We ran PBE on tetragonal NaCa₂LaTi₄O₁₂ (P4̄2m) ((100) in-plane biaxial strain of +1.6%) and found that its volume is 12 Å³ per atom.
We ran r2SCAN+rVV10 on trigonal ordered Hf₀.₅Zr₀.₅S₁.₅Se₀.₅ (P3m1) and found that its volume is 23 Å³ per atom.
We ran PBE on cubic BaMgHfTiO₆ (F4̄3m) and found that its volume is 13 Å³ per atom.
We ran PET-OMAD-S (machine-learned potential) on hexagonal Zr₄CdAlC₂ (P6̄m2) ((0001) in-plane biaxial strain of -1.5%) and found that its volume is 17 Å³ per atom.
We ran GFN1-xTB (tight binding) on tetragonal ordered AlP₀.₆As₀.₄ (I4̄m2) and found that its volume is 21 Å³ per atom.
When trigonal CuHgO₂ (P3m1) is calculated with RPBE, the volume is 15 Å³ per atom.
When monoclinic SnWO₅ (Pm) is calculated with PBE, the volume is 14 Å³ per atom.
We ran r2SCAN on monoclinic GaAlNP (Cm) ((001) in-plane biaxial strain of +1.6%) and found that its volume is 15 Å³ per atom.
We ran PET-OMat-S (machine-learned potential) on cubic caesium lead chloride (Pm3̄m) and found that its volume is 38 Å³ per atom. In the lab, it shows a volume of 35.22 Å³/atom (diffraction).
When orthorhombic InLi₃O₂ (Cmme) is calculated with PBE, the volume is 15 Å³ per atom.
When tetragonal ordered HgS₀.₅Se₀.₅ (P4/mmm) is calculated with PBEsol, the volume is 22 Å³ per atom.
When LaTaSe4 (Cmc21) is calculated with r2SCAN, the volume is 27 Å³ per atom.
When hexagonal AgBPb (P6₃/mmc) is calculated with LDA, the volume is 18 Å³ per atom.
When NaBiZr2O6 (R3) (-2% biaxial strain in the (10-10) plane) is calculated with MACE-MPA-0+D3(BJ) (machine-learned potential), the volume is 14 Å³ per atom.
When orthorhombic TiCuAl₂ (Imm2) (uniaxial strain ∥ [010]: +4.5%) is calculated with SevenNet-0 (machine-learned potential), the volume is 15 Å³ per atom.
We ran MACE-MPA-0 (machine-learned potential) on Ba3ZnP2Te (P4/mmm) and found that its volume is 37 Å³ per atom.
When hexagonal La₄MgOS₆ (P6₃mc) (uniaxial strain ∥ [0001]: +2%) is calculated with PBE, the volume is 23 Å³ per atom.
When monoclinic RuCoSi₂ (P2₁) ((001) in-plane biaxial strain of -3%) is calculated with PBEsol, the volume is 12 Å³ per atom.
We ran PBE on trigonal Mn₆O (P3̄1m) (uniaxial strain ∥ [0001]: +1%) and found that its volume is 10 Å³ per atom.
When rhombohedral Pt₃CoAl₄ (R3) is calculated with PBEsol, the volume is 14 Å³ per atom.
When trigonal Hg₃S₂Se (P3m1) (pressure: 2 GPa) is calculated with PBE, the volume is 27 Å³ per atom.
When wurtzite zinc monoxide (P6₃mc) ((0001) in-plane biaxial strain of -2.4%) is calculated with Tersoff (force field), the volume is 11 Å³ per atom. Experiment gives unstrained ZnO (P63mc) a volume of 11.90 Å³/atom (293 K, diffraction).
We ran rev-vdW-DF2 on trigonal ordered W₀.₅Mo₀.₅Te₂ (P3̄m1) ((0001) in-plane biaxial strain of -0.75%) and found that its volume is 25 Å³ per atom.
We ran PET-MAD-S 1.6 (machine-learned potential) on rhombohedral SnSi₄C₃Ge₂ (R3m) (pressure: 8 GPa) and found that its volume is 15 Å³ per atom.